Computed values

Within MVS, ScHf5N6 (space group C2/m) is found to have a density of states within about 0.4 eV of the Fermi level of 0.284 states/eV per atom. Within r²SCAN+D3(BJ), the (100) surface of ScSbTe (space group I4/mmm) (8.3 Å film) (remark: doubtful: the cell isn't fully relaxed) is found to have a surface energy of 0.73 J/m². Within r²SCAN+rVV10+SOC, the (11-20) surface of InGa3P3Sb (space group P3m1) (6.0 Å film) (remark: doubtful: it includes the strain energy of another functional's geometry) is found to have a surface energy of 0.73 J/m². Within r2SCAN, the (100) surface of PtCuAl4 (space group C2/m) (6.7 Å film) is found to have a surface energy of 1.38 J/m². Sc5CO5 (space group C2/m) was studied in HSE06, where its density of states within about 0.4 eV of the Fermi level equals 0.153 states/eV per atom. Within rigid-ion Morse (force field), 3R-ScCuO2 is found to have a volume of 12.7 Å³ per atom. Experiment gives ScCuO2 (R-3m) a volume of 12.75 Å³/atom (diffraction). In2AlAs3(10-10) (space group P63mc) (10.9 Å slab) was studied in HSE06, where its ionization potential equals 5.31 eV. Within SevenNet-0 (machine-learned potential), a neutral scandium monovacancy in a sheet of ScInS3 (20 atoms per supercell, pure elements as reference) (remark: doubtful: the cell, or its vacuum, may be too small for this result) is found to have a formation energy of 7.03 eV. Ba2AuCu (space group R3m) was studied in PBEsol, where its formation energy equals -0.35 eV per atom. Within HSE06+D3(BJ), GeSeS (space group Pc) is found to have a calculated band gap of 2.53 eV. SnGe4Si(100) (space group I-4m2) (H-terminated 6.1 Å slab) was studied in WC, where its electron affinity equals 3.26 eV. The (001) surface of NiSiO3 (space group C2/c) (9.7 Å film) was studied in PBEsol (remark: doubtful: the cells may differ in a second way, such as a distortion that only some of them made, so their differences needn't come from the stated change), where its electron affinity equals 5.80 eV. Within PBEsol, a (010) film of ScZrZn2 (about 14 Å thick ({110} on the underlying cubic axes), with Y for the outermost Sc) is found to have a mean distance to the nearest neighbour of 2.807 Å, a height between the outermost atoms of 12.31 Å and a distance from a replaced site to the nearest atom of the rest of the film of 2.992 Å. Within r²SCAN+rVV10+SOC, indium on the tin site in Zr5Sn3C (space group P63/mcm) (1-in-12 replacement) is found to have a density of states within about 0.4 eV of the Fermi level of 0.535 states/eV per atom. Within HSE06, germanium on the tin site in ScAgSnS4 (space group Imma) (1-in-4 replacement) (remark: doubtful) is found to have a calculated widest gap near the Fermi level of 0.770 eV. Within r2SCAN, Y2Fe3RuAs2P2 (space group C2) is found to have a density of 7.221 g/cm³, a mean distance to the nearest neighbour of 2.378 Å, a lattice constant a of 5.551 Å, a lattice constant b of 9.831 Å, a lattice constant c of 5.547 Å and a β of the conventional cell of 90.01 °. Sc4HfTiO10 (space group Amm2) was studied in PBEsol, where its mean electron effective mass equals 3.17 electron masses. Within mBEEF, Te2As2S (space group P-1) (remark: doubtful: it includes the strain energy of another functional's geometry) is found to have a formation energy of -0.01 eV per atom. Within SCAN+rVV10, neutral lanthanum on the iridium site (site 3 of 3) in La2Ir4RhGe3 (space group P-4m2) (30 atoms per supercell, pure elements as reference) (remark: doubtful: it includes the strain energy of another functional's geometry) is found to have a formation energy of 1.58 eV. The (11-20) surface of alpha-Ga2O3 (space group R-3c) (7.5 Å film) was studied in r2SCAN, where its surface energy equals 1.66 J/m². A neutral cobalt monovacancy in WCoNi2 (space group I-4m2) (32-site supercell) was studied in r2SCAN, where its mean outward shift of the defect site's first shell of neighbours equals -0.022 Å and its largest shift of a host atom equals 0.053 Å. BaIr8P4 (space group I4/m) was studied in PET-OMat-S (machine-learned potential), where its formation energy equals -0.50 eV per atom. Within PBEsol, WCo4Al(10-10) (space group P-3m1) (8.0 Å slab) is found to have a calculated band gap of 0.00 eV. TaNbMo2(010) (space group Cmm2) (4.6 Å slab) was studied in HSE06, where its calculated band gap equals 0.00 eV.